According to r²SCAN, orthorhombic Pt2NiGe (platinum nickel germanide) in Fmmm, #69 has a density of states at the Fermi level with spin-orbit coupling of 0.24 per eV per atom.
At the r²SCAN level, orthorhombic Cu8Au4Ge (copper gold germanide) in Pmm2, #25 shows an electric field gradient Vzz at Ge of -10.8 ×10²¹ V/m², a η of the EFG at Ge of 0.01, an unsigned quadrupole coupling constant (QCC) of Ge of 51.3 MHz and a highest NQR transition frequency for Ge of 8.55 MHz.
According to r²SCAN, ε-Bi2O3 has a rate of change of the band gap with pressure of 63.7 meV/GPa, a computed hydrostatic deformation potential of the gap (dE_g/dlnV) of -1.41 eV, a computed dE_g^dir/d ln V of -1.41 eV and a hydrostatic bulk modulus of 22.1 GPa. In the lab, Bi2O3 (alpha, monoclinic, P21/c) shows a bulk modulus of 85.4 GPa (powder, 300 K, high-pressure synchrotron XRD).
According to r²SCAN, tetragonal intermetallic CaCoZn2Ga in P4/mmm, #123 has a Ca 3d PDOS at EF (states/eV/Ca atom) of 0.27, a Co 3d PDOS at EF (states/eV/Co atom) of 0.89, a Zn 3d PDOS at EF (states/eV/Zn atom) of 0.004, a Ga 4s PDOS at EF (states/eV/Ga atom) of 0.010 and a Ga 4p PDOS at EF (states/eV/Ga atom) of 0.28.
At the r2SCAN shifted to the HSE06 gap + SOC level, rhombohedral intermetallic Li4CaBi2 in R-3m, #166 shows a computed blueshift of the absorption onset from the bandgap of 0.67 eV, a direct optical absorption onset E_onset at 10 μm⁻¹ of 1.82 eV, an absorption coefficient at 589 nm from direct transitions of 24 per μm and a theoretical maximum power conversion efficiency of a 0.5 μm thick solar cell from direct absorption of 6.8 %.
At the r²SCAN level, trigonal Ca2IrC2 (calcium iridium carbide) in P-3m1, #164 (remark: metallic, and in good metals electrons carry most of the heat) shows a Pugh's ratio B/G of 2.68, a longitudinal sound velocity of 4.85 km s⁻¹, a vt of 2.42 km s⁻¹, a vm of 2.72 km s⁻¹, a Debye characteristic temperature of 306 K and a minimum lattice thermal conductivity κ_min of 0.77 W/m-K.
At the r²SCAN level, tetragonal Hf2ZrPd4Sb4 (hafnium zirconium palladium antimonide) in I-42m, #121 shows an electron occupation of the 5s subshell per antimony atom of 1.5, an occupied Sb 5s band centre relative to the VBM of -9.70 eV, an electron occupation of the 5p subshell per antimony atom of 3.7 and an occupied Sb 5p band centre relative to the VBM of -2.98 eV.
According to r2SCAN+rVV10, cubic Na3SbSe4 has a η of the EFG at Se of 0.00.
At the r2SCAN+rVV10 level, NiPdTaTe3 in P21/m (remark: metallic, and in good metals electrons carry most of the heat) shows a Pugh's ratio B/G of 2.05, a longitudinal sound velocity of 2.66 km s⁻¹, a vt of 1.45 km s⁻¹, a vm of 1.61 km s⁻¹, a Debye characteristic temperature of 167 K and a minimum lattice thermal conductivity κ_min of 0.37 W/m-K.
According to r2SCAN+U, monoclinic Ca3LaTi4O12 (calcium lanthanum titanium oxide) in Pm, #6 has an elastic stiffness C11 of 317 GPa, an elastic stiffness C12 of 123 GPa, an elastic stiffness C13 of 133 GPa, an elastic stiffness C22 of 314 GPa, an elastic stiffness C23 of 121 GPa and an elastic stiffness C33 of 306 GPa.
According to r²SCAN, BaCd2 in Imma has a spectral position of the reflectivity minimum of 450 nm and a reflectivity at the dip wavelength of 52 %.
According to r2SCAN + SOC, trigonal Pb2Bi2Te4S in P-3m1, #164 has a spin-orbit-induced spin splitting in the valence band of 0.00 meV, a VB spin-splitting coefficient α of 0.00 eV Å, a magnitude of the conduction-band spin splitting of 0.00 meV and a conduction band spin splitting parameter αc of 0.00 eV Å.